Calculated properties

With hybrid DFT (HSE06), we obtain for Ta2VSi2 in P4/mbm an average volume per atom of 14.7 Å³/atom.
Experimentally, Ag1 Ba1 Te3 Y1 (Cmcm) has a volume of 31.42 Å³/atom (diffraction). Calculations on Ag1 Ba1 Te3 Y1 in Cmcm with DFT-LDA yield an average volume per atom of 29.9 Å³/atom.
Calculations on Al2 As1 P1 in P4̄m2 with DFT-LDA yield an average volume per atom of 21.4 Å³/atom.
With MACE-MPA-0 (machine-learned potential), we obtain for Ba1 S2 Se2 Y2 in Cccm an average volume per atom of 32.2 Å³/atom.
Experiment gives CoAs2 (P21/c) a volume of 15.42 Å³/atom (diffraction). With DFT (PBEsol), we obtain for monoclinic CoAs₂ an average volume per atom of 15.0 Å³/atom.
Calculations on ZnCdSn2P3Sb in P1 with PET-OMAD-S (machine-learned potential) yield an average volume per atom of 25.5 Å³/atom.
With DFT (PBEsol), we obtain for NiAs-type ScTe ((112̄0) biaxial strain, ε = +2%) an average volume per atom of 25.1 Å³/atom.
With DFT (r2SCAN), we obtain for chalcopyrite GaAlAs₂ an average volume per atom of 22.8 Å³/atom.
With HISS, we obtain for In6P3BiSb2 in P3m1 an average volume per atom of 30.0 Å³/atom.
With SevenNet-l3i5 (machine-learned potential), we obtain for NaLiS2 in P-6m2 an average volume per atom of 20.7 Å³/atom.
With AM05, we obtain for Au1 La1 Sb2 Zn1 in P3m1 an average volume per atom of 27.4 Å³/atom.
Calculations on Rb2Ag2SeTe in P-6m2 with hybrid DFT (HSE06) yield an average volume per atom of 32.8 Å³/atom.
With MACE-MPA-0 (machine-learned potential), we obtain for Al2 Mo1 W1 in Pm an average volume per atom of 15.1 Å³/atom.
Calculations on Cd1 Cl6 Cs1 Tl1 in P312 with r²SCAN+rVV10 yield an average volume per atom of 33.8 Å³/atom.
Calculations on In3Ga2N4As in R3m (+0.75% uniaxial strain along [0001]) with hybrid DFT (HSE06) yield an average volume per atom of 16.0 Å³/atom.
Calculations on Al1 Ir2 Y1 Zr1 in I4̄m2 (+1.2% [001] uniaxial strain) with HSEsol+SOC yield an average volume per atom of 19.4 Å³/atom.
When Lu1 O4 Ta1 (P2/c) is measured, the volume is 11.92 Å³/atom (diffraction). Calculations on Lu1 O4 Ta1 in I4̄m2 with DFT-LDA yield an average volume per atom of 13.9 Å³/atom.
Calculations on Cd8 S6 Se1 Te1 in Pm with hybrid DFT (HSE06) yield an average volume per atom of 27.0 Å³/atom.
With DFT-LDA, we obtain for Nb1 Sn1 Zr1 in I4/mmm ((110) biaxial strain, ε = +1%) an average volume per atom of 20.7 Å³/atom.
With DFT (r2SCAN), we obtain for La1 O2 Te1 Y1 in I4mm an average volume per atom of 20.8 Å³/atom.
With GFN1-xTB (tight binding), we obtain for Ge1 Si1 in Pmma (at a pressure of 2 GPa) an average volume per atom of 22.6 Å³/atom.
With DFT (r2SCAN), we obtain for Cu1 Ti1 Zr1 in P4/mmm an average volume per atom of 17.2 Å³/atom.
Experimentally, unstrained Ge1 S2 (Fdd2) has a volume of 24.82 Å³/atom (diffraction). With HSE12s, we obtain for Ge1 S2 in Fdd2 (+1.6% [010] uniaxial strain) an average volume per atom of 29.0 Å³/atom.
With DFT (PBEsol), we obtain for Al1 Li1 Te2 in I4̄2d an average volume per atom of 29.5 Å³/atom.
With LC-ωPBE, we obtain for Ca2 I1 O6 Sc1 in R3 an average volume per atom of 13.2 Å³/atom.
Calculations on Hg2 S1 Se1 in Pmc2₁ with DFT (PBEsol) yield an average volume per atom of 27.1 Å³/atom.
With rev-vdW-DF2, we obtain for 1T-HfSe2 in P-3m1 (at 2 GPa) an average volume per atom of 23.6 Å³/atom.
In experiments on N1 Nb1 (Fm-3m), the volume is 10.57 Å³/atom (diffraction). Calculations on N1 Nb1 in R3m with hybrid DFT (HSE06) yield an average volume per atom of 10.6 Å³/atom.
With PET-OMat-S (machine-learned potential), we obtain for Al2 C1 Te1 in I4̄2d an average volume per atom of 18.9 Å³/atom.
With OFR2, we obtain for Pt1 Te1 Y2 in R3m an average volume per atom of 26.6 Å³/atom.
Calculations on Cd2 In1 Li1 Se2 Te2 in Fmm2 with optB88-vdW yield an average volume per atom of 31.6 Å³/atom.
With PET-MAD-S 1.6 (machine-learned potential), we obtain for Ca1 O6 Sc2 Zr1 in R3 (at a pressure of 5 GPa) an average volume per atom of 12.1 Å³/atom.